Calculated properties

Within DFT (r2SCAN), rhombohedral ThScPbBi [R3m, no. 160] is found to have an atomic volume of 30.7 Å³ per atom.

tetragonal LaPd₂Pt [P4/mmm, no. 123] was studied in DFT (r2SCAN), where its 300 K resistivity of 8-nm-wide square nanowires calculated with the r²SCAN functional equals 18.2 μΩ·cm.

Within the Bethe-Salpeter equation (on r2SCAN's bands, from HSE06's gap), cubic Cs₂LiInF₆ [Fm3̄m, no. 225] (gap: HSE06) is found to have an optical gap (first bright exciton, based on the HSE06 fundamental gap) of 5.95 eV.

Within r2SCAN+rVV10, Ti2CO [R-3m] is found to have a max. eigenvalue of the ωp tensor of 6.55 eV and a ħω_p,max − ħω_p,min of 3.15 eV.

orthorhombic Zn₂GeSiAs₄ [P222₁, no. 17] was studied in r2SCAN+rVV10, where its max(⟨me*⟩, ⟨mh*⟩) equals 0.33 m_0.

Within hybrid DFT (HSE06), K2Al2As2O7 [R-3m] is found to have a calculated energy band gap of 5.81 eV.

TiWC2 [R-3m] was studied in r2SCAN, from the optical spectrum, where its intraband plasma frequency equals 5.64 eV.

B2 TiOs [Pm3̄m, no. 221] was studied in DFT-PBEsol, where its resistivity of a square wire of width 8 nm at 300 K, including spin-orbit coupling equals 29.9 μΩ·cm.

Within DFT (r2SCAN), SrAuGe [P-6m2] is found to have an atomic volume of 25.3 Å³ per atom.

Within Boltzmann equation in r2SCAN, hexagonal yttrium fluoride [P6₃/m, no. 176] (temperature: 300) is found to have a lattice thermal conductivity (κxx + κyy + κzz)/3 at 300 K (r2SCAN, BTE) of 7.29 W m⁻¹ K⁻¹.

tetragonal MgNi₂Be₄ [I4/mmm, no. 139] was studied in DFT (r2SCAN), where its calculated density equals 4.18 g/cc, its cohesion energy equals 3.87 eV/atom and its electronic density of states at the Fermi level N(EF) equals 0.349 per eV per atom.

Within Boltzmann equation in PET-OMAD (on a structure that the potential relaxed and DFT didn't), ZrOSe [P213] (temperature: 300) is found to have an orientationally averaged κph at T = 300 K from the BTE with MLIP force constants of 7.10 W m⁻¹ K⁻¹, a lattice thermal conductivity along the most conductive direction at 300 K from the Boltzmann transport equation with a machine-learned potential of 7.10 W m⁻¹ K⁻¹, a phonon thermal conductivity κph in the direction where it is lowest, from the Boltzmann equation with an ML potential at 300 K of 7.10 W m⁻¹ K⁻¹, a κL,max/κL,min at 300 K (MLIP, BTE) of 1.00, a directionally averaged lattice thermal conductivity κL of the isotopically pure crystal at 300 K from the phonon BTE with an ML potential of 7.30 W m⁻¹ K⁻¹ and an average phonon linewidth as a percentage of frequency at 300 K from a BTE calculation with a machine learning potential (MLP) of 0.7 %.

Within r2SCAN+rVV10, rhombohedral yttrium bromide [R3̄, no. 148] is found to have an enthalpy of formation of -2.13 eV/atom. Experiment gives it a formation enthalpy of -845.6 kJ/mol (298 K, solution calorimetry in 4 N HX).

Within r2SCAN+rVV10, orthorhombic BaHo₂S₄ [Pnma, no. 62] is found to have an enthalpy of formation of -2.52 eV/atom.

Within DFT (r2SCAN), tetragonal Ba₂CaMgPb₂ [P4̄m2, no. 115] is found to have an enthalpy of formation of -0.71 eV/atom.

Within PBEsol with the coupling to phonons, tetragonal Hf₂Cu [I4/mcm, no. 140] is found to have an electronic heat capacity coefficient γel of 21.13 mJ/(mol K²).

Within r2SCAN+rVV10, orthorhombic tin(II) chloride fluoride [Pnma, no. 62] is found to have a frequency of the highest optical mode at q = 0 neglecting LO–TO splitting of 359 cm-1, a dominant Raman peak position (120–400 cm⁻¹ window) of 224 cm-1, a dS/dΩ of the strongest Raman line within 120–400 cm⁻¹ of 629.5 10⁻⁹ per cm and steradian, a Raman efficiency summed over all non-longitudinal modes between 120 and 400 cm⁻¹ of 1053.5 10⁻⁹ per cm and steradian and a Raman area ratio A_peak/A_total (strongest peak within 120–400 cm⁻¹ over full spectrum) of 44 %.

Within DFT (r2SCAN), monoclinic niobium oxynitride [C2/m, no. 12] is found to have an atomic volume of 13.5 Å³ per atom. Experiment gives NbON (P21/c) a volume of 10.65 Å³/atom (diffraction).

tetragonal Zr₃GeO₈ [I4̄2m, no. 121] was studied in DFT (r2SCAN), where its hydrostatic piezoelectric strain constant equals 0.0 pC/N, its largest shear component of the piezoelectric tensor dij equals 79.5 pC/N and its maximum thickness-shear mode (TSM) coupling k² equals 43.0 %.

trigonal LaYCd₂In₂ [P3m1, no. 156] was studied in phonons alone in PBEsol, at 300 K, where its electron mean free path λ (300 K) equals 23.2 nm.

triclinic LiGeBr₃ [P1, no. 1] was studied in r2SCAN+rVV10, where its calculated density equals 3.94 g/cc, its decomposition energy ΔEd (compound minus competing phases) equals 26 meV atom⁻¹ and its cohesion energy equals 3.03 eV/atom.

Within DFT (r2SCAN), hexagonal CaIn₂ [P6₃/mmc, no. 194] is found to have a spectral width of the hyperbolic region of 0.00 eV, a C* (CIE L*C*h) of 3, a CIELAB lightness of 86, an a* of 0.00, a b* value of 3 and a minimum principal-axis plasma energy ħω_p,min of 1.53 eV.

Within DFT (r2SCAN), rhombohedral Mg₂Ni₃Be [R3̄m, no. 166] is found to have a calculated energy band gap of 0.00 eV.

Within r2SCAN+rVV10, TaTlP2 [I4/mcm] is found to have a calculated density of 7.39 g/cc, a decomposition energy ΔEd (compound minus competing phases) of 591 meV atom⁻¹, a cohesion energy of 4.44 eV/atom and an electronic density of states at the Fermi level N(EF) of 0.09 per eV per atom.

Within r2SCAN+rVV10, PrAuSb2 [P4/nmm] is found to have an atomic volume of 25.5 Å³ per atom.

rhombohedral Sc₂H₃Cl₂ [R3̄m, no. 166] was studied in r2SCAN+rVV10, where its electronic density of states at the Fermi level N(EF) equals 0.429 per eV per atom.

Mg3BN3 [P-6m2] was studied in r2SCAN+rVV10, where its atomic volume equals 12.3 Å³ per atom. As measured, Mg3BN3 (P63/mmc) has a volume of 12.46 Å³/atom (diffraction).

monoclinic Rb₂BeSiO₄ [C2, no. 5] was studied in DFT (r2SCAN), where its atomic volume equals 16.2 Å³ per atom.

TaWC2 [P63/mmc] was studied in DFT (r2SCAN), where its atomic volume equals 10.7 Å³ per atom.

monoclinic Ti₂O₃S [C2/m, no. 12] was studied in hybrid DFT (HSE06), where its calculated energy band gap equals 1.50 eV.

Within DFT (r2SCAN), hexagonal V₂PN [P6₃/mmc, no. 194] is found to have an enthalpy of formation of -0.99 eV/atom.

tetragonal Sc₂ZrIn [P4/mmm, no. 123] was studied in DFT (r2SCAN), where its atomic volume equals 23.0 Å³ per atom.